Relaxed structures from a DFT study of Pt on Ga's site in GaN (P63mc)

They can include metastable forms and reference structures, such as a clean host or a free molecule. Learned potentials proposed many of the starting structures, and made any amorphous part.

A periodic cell (Ga35N36Pt, charge -1, atomic moments summing to 1.7 μB), relaxed in r2SCAN with forces of up to 0.16 eV/Å left:
72
Lattice="9.5516 0 0 4.7758 8.2719 0 0 0 10.3689" pbc="T T T"
Ga 6.402 1.855 0.011
Ga 4.771 4.599 -0.001
Ga 7.961 4.583 0.015
Ga 11.133 4.589 0.006
Ga 6.388 7.302 0.003
Ga 12.753 7.379 0.002
N 3.172 1.842 1.957
N 6.34 1.852 1.964
N 4.759 4.603 1.955
N 7.931 4.616 1.967
N 11.129 4.608 1.963
N 6.357 7.359 1.96
N 9.543 7.359 1.952
N 12.723 7.365 1.958
N 9.479 1.891 2.116
Ga 1.545 0.946 2.572
Ga 4.76 0.922 2.586
Ga 7.923 0.931 2.606
Ga 3.164 3.683 2.587
Ga 6.353 3.685 2.598
Ga 9.524 3.714 2.613
Ga 4.759 6.445 2.586
Ga 7.95 6.448 2.59
Ga 11.136 6.443 2.589
N 1.593 0.924 4.547
N 4.779 0.921 4.538
N 3.179 3.692 4.538
N 4.766 6.435 4.536
N 7.964 6.44 4.539
N 11.14 6.443 4.547
N 7.943 0.919 4.565
N 6.361 3.686 4.551
N 9.547 3.706 4.57
Ga 3.19 1.85 5.157
Ga 6.362 1.845 5.193
Ga 9.543 1.853 5.162
Ga 4.771 4.602 5.189
Ga 7.953 4.608 5.197
Ga 11.141 4.607 5.197
Ga 6.365 7.35 5.153
Ga 9.549 7.36 5.191
Ga 12.731 7.359 5.192
N 6.366 1.843 7.137
N 9.556 1.838 7.112
N 3.207 1.853 7.096
N 4.77 4.594 7.138
N 7.95 4.593 7.139
N 11.142 4.598 7.145
N 6.363 7.316 7.089
N 9.548 7.354 7.143
N 12.733 7.351 7.139
Ga 1.617 0.897 7.681
Ga 4.777 0.924 7.79
Ga 7.968 0.928 7.788
Ga 3.178 3.673 7.776
Ga 6.364 3.677 7.787
Ga 9.544 3.668 7.802
Ga 4.774 6.434 7.773
Ga 7.954 6.431 7.792
Ga 11.142 6.435 7.796
N 1.941 0.693 9.531
N 4.832 0.925 9.737
N 7.916 0.91 9.716
N 3.189 3.68 9.727
N 6.359 3.688 9.738
N 9.532 3.767 9.725
N 4.779 6.427 9.725
N 7.989 6.398 9.734
N 11.161 6.438 9.74
Pt 9.903 1.683 10.356
Ga 3.23 1.841 10.367
Ga 9.558 7.354 10.361
